Calculated properties

TaV<sub>2</sub>SiC<sub>4</sub> in P3m1, under biaxial strain of +2% in the (10-10) plane | r²SCAN+SOC | computed electronic band gap 0.0 eV
CoPt2Cu in P4/mmm | SevenNet-0 (machine-learned potential) | incompressibility 176 GPa
NbSiC2 in R3m | PET-MAD-S 1.6 (machine-learned potential) | frequency of the lowest Γ-point optical mode (negative values denote imaginary frequencies) 176.0 cm^-1
KAgPCl6 in C2 | MS1 | computed electronic band gap 0.0 eV
PbMgSSe in R3m | PET-MAD-S 1.6 (machine-learned potential) | average volume per atom 23 Å³ per atom
hcp Ir in P63/mmc | optB88-vdW | average volume per atom 15 Å³ per atom; vs lab value: Ir (Fm-3m): volume 14.15 Å³/atom (diffraction)
YZnAsS in R-3m, on the lattice of YZnPS | rVV10 | frequency of the lowest Γ-point optical mode (negative values denote imaginary frequencies) 37.45 cm^-1
CaLaRhNi in Amm2 | hybrid DFT (HSE06) | average volume per atom 23 Å³ per atom
FeAuF<sub>6</sub> in R-3, under biaxial strain of +0.8% in the (10-10) plane | hybrid DFT (HSE06) (remark: without LO-TO splitting) | highest phonon wavenumber at q = 0 (without LO–TO splitting) 588 cm^-1
CaRuGa<sub>2</sub> in P4/mmm | HSE12+SOC (remark: without LO-TO splitting) | highest phonon wavenumber at q = 0 (without LO–TO splitting) 238 cm^-1
Rb<sub>2</sub>ICl in Amm2 | r²SCAN+rVV10 | electron effective mass 0.38 m0
BeZnTe2 in P-4m2, -0.8% uniaxial strain along [110] | PET-OMat-S (machine-learned potential) | lattice thermal conductivity (κ<sub>xx</sub> + κ<sub>yy</sub> + κ<sub>zz</sub>)/3 at 300 K 17.51 W/mK | 300 K lattice thermal conductivity (LTC) transverse to the c axis 18.62 W/mK | c-axis κ<sub>lat</sub> at 300 K 15.28 W/mK | average κ<sub>L</sub> at 300 K (isotopically pure) 18.99 W/mK
SrAlInSnO6 in R3, -2% biaxial strain in the (11-20) plane | HSE06+BSE | index of refraction n at a wavelength of 589 nm accounting for electron-hole attraction 1.945
KAuO<sub>2</sub> in Cmcm, under biaxial strain of -1.5% in the (001) plane | DFT-PBEsol (remark: without LO-TO splitting) | highest phonon wavenumber at q = 0 (without LO–TO splitting) 610 cm^-1
Mg<sub>2</sub>CdHgTe<sub>4</sub> in I-4 | SevenNet-0 (machine-learned potential) | average volume per atom 36 Å³ per atom
Pt<sub>2</sub>Cd<sub>3</sub> in P-3m1 | PET-OMat-S (machine-learned potential) | formation energy from the elements -0.3 eV/atom
CsLiI2 in P4/nmm, +3% uniaxial strain along [001] | PBEsol+D3+SOC | computed direct gap E<sub>g</sub>,dir 3.337 eV
TiMoNiAu in P4mm | DFT-PBEsol | average volume per atom 15 Å³ per atom
MoPtTe<sub>4</sub> in P-3m1 | rSCAN | computed electronic band gap 0.0 eV
Li<sub>2</sub>AlIrO<sub>4</sub> in P2/m, under biaxial strain of +2% in the (100) plane | DFT-PBEsol | ΔE vs. the undeformed cell 8.509 meV atom⁻¹ | ⟨σ<sub>∥</sub>⟩ (tension positive) 7.492 GPa
LiScTe2 in P3m1 | DFT (LDA) | computed direct gap E<sub>g</sub>,dir 1.146 eV
Zr<sub>2</sub>CrAu in Fm-3m | HSE12s | ν<sub>H</sub> 0.358 | longitudinal wave velocity of the polycrystalline aggregate 4.574 km s⁻¹ | polycrystalline transverse sound velocity 2.151 km s⁻¹ | Debye temperature Θ<sub>D</sub> from the average sound velocity 273.2 K
NaLi<sub>2</sub>AcP<sub>2</sub> in P-3m1 | MACE-MPA-0 (machine-learned potential) | frequency of the lowest Γ-point optical mode (negative values denote imaginary frequencies) 99.91 cm^-1
L12 Fe<sub>3</sub>Ga | DFT (LDA) | magnetic moment per atom 1.7 Bohr magnetons per atom
Ti<sub>2</sub>RuNiAl<sub>2</sub> in P-6m2 | PET-OMat-S (machine-learned potential) | average volume per atom 15 Å³ per atom
YScLu<sub>4</sub>Ta<sub>2</sub>O<sub>14</sub> in C2/m | DFT-PBEsol | orientationally averaged electronic relative permittivity ε<sub>r</sub>,∞ 4.901 | n<sub>avg</sub> (long-wavelength limit, mean over directions) 2.214
Pb6SSe3Te2 in C2/m | PBE0+SOC | computed direct gap E<sub>g</sub>,dir 0.776 eV
AlSiS in R-3m, at 1 GPa | r²SCAN+D3(BJ) | volumetric strain -2.262 %
CsKScInCl<sub>6</sub> in R3 | DFT (LDA) (remark: doubtful) | harmonic average of the effective mass of holes over crystal directions 0.901 m0
trigonal BiGaWO6 in P312 | DFT (r2SCAN) | harmonic average of the effective mass of holes over crystal directions 0.567 m0
TaFe4Pd in F-43m | OFR2 | density of states within about 0.2 eV of the Fermi energy 0.958 states/eV per atom | spin polarization ratio near the Fermi energy -43.46 % | largest local magnetic moment (spin contribution) 1.921 μB
Mg<sub>2</sub>SiO<sub>4</sub> in P-3m1 | PBEsol+D3(BJ) | orientationally averaged electronic relative permittivity ε<sub>r</sub>,∞ 2.838 | n<sub>avg</sub> (long-wavelength limit, mean over directions) 1.685 | birefringence (n<sub>e</sub> − n<sub>o</sub>) 0.024; vs lab value: Mg2SiO4 (forsterite, Pnma): size of the birefringence 0.035 (at 589 nm, gamma minus alpha); Mg2SiO4 (olivine): refractive index 1.65 (at 589 nm, mean index)